{"formula": "As2Ga2InSb", "sg": "P3m1", "case": "(11-20) surface plane, 10.7 Å thick layer", "xc": "PBE+D3", "calculated minimum direct band gap [eV]": 0.681}
{"formula": "ordered Hf0.5Zr0.5S2", "sg": "Imma", "xc": "DFT (PBE)", "conduction-band effective mass [m₀]": 0.31}
{"formula": "Ga3N2P", "sg": "Cmc21", "xc": "DFT-LDA", "calculated energy band gap [eV]": 1.55}
{"formula": "CoNiSi4", "sg": "R-3m", "case": "(11-20) surface, 7.6 Å film", "xc": "revPBE", "remark": "doubtful", "average DOS within approximately ±0.2 eV of the Fermi level [states/eV per atom]": 0.412}
{"formula": "wurtzite InSb", "case": "(11-20) surface plane, 4.6 Å thick layer", "xc": "HSE06 hybrid DFT", "E_vac − E_CBM [eV]": 3.42, "observed": "InSb (phase not stated): electron affinity = 4.59 eV (77 K)"}
{"formula": "AlGa3P6Sc2", "sg": "P31m", "xc": "DFT (PBEsol)", "formation energy from the elements [eV atom⁻¹]": -0.53}
{"formula": "AlCuNi", "sg": "P3m1", "case": "neutral nickel antisite on the aluminum site (NiAl), supercell of 27 atoms", "xc": "optB88-vdW", "remark": "doubtful: the average over energy may be far from the value at the Fermi level itself, and can even change the other way", "average DOS within approximately ±0.4 eV of the Fermi level [states/eV per atom]": 0.603}
{"formula": "CuO", "sg": "P42/mmc", "case": "(101) surface plane, 7.6 Å thick layer", "xc": "rev-vdW-DF2", "work function φ [eV]": 5.68, "observed": "CuO (C2/c): work function = 5.34 eV (photoemission)"}
{"formula": "CaO3Ti", "sg": "R-3", "xc": "rigid-ion Morse (force field)", "average volume per atom [Å³/atom]": 12.4, "observed": "CaO3Ti (Pnma): volume = 11.18 Å³/atom (298 K, diffraction)"}
{"formula": "Cl2Fe", "sg": "R-3m", "case": "freestanding sheet, 1-layer slab", "xc": "DFT (PBEsol)", "work function φ [eV]": 5.14}
{"formula": "C5WZr4", "sg": "R-3m", "xc": "DFT (PBEsol)", "average DOS within approximately ±0.4 eV of the Fermi level [states/eV per atom]": 0.246}
{"formula": "CSi5", "sg": "I-4m2", "case": "(100) surface plane, 5.4 Å layer with hydrogen surface passivation", "xc": "PBEsol+D3(BJ)", "calculated minimum direct band gap [eV]": 0.269}
{"formula": "Co2NbS12Ta5", "sg": "P321", "xc": "LAK", "remark": "doubtful: it includes the strain energy of another functional's geometry", "formation energy from the elements [eV atom⁻¹]": -1.05}
{"formula": "3R-NbS2", "case": "freestanding sheet, 2-layer-thick film", "xc": "optB88-vdW", "calculated energy band gap [eV]": 0.00, "observed": "bulk NbS2 (P63/mmc): band gap = 0 eV (a metal, no gap)"}
{"formula": "rock-salt ZrN", "sg": "Fm-3m", "xc": "DFT (PBE)", "average DOS within approximately ±0.2 eV of the Fermi level [states/eV per atom]": 0.326, "Fermi-surface average of vF [10⁵ m/s]": 10.35}
{"formula": "CNNaO", "sg": "R3m", "case": "(11-20) surface plane, 8.6 Å thick layer", "xc": "DFT-LDA", "E_vac − E_CBM [eV]": 1.88}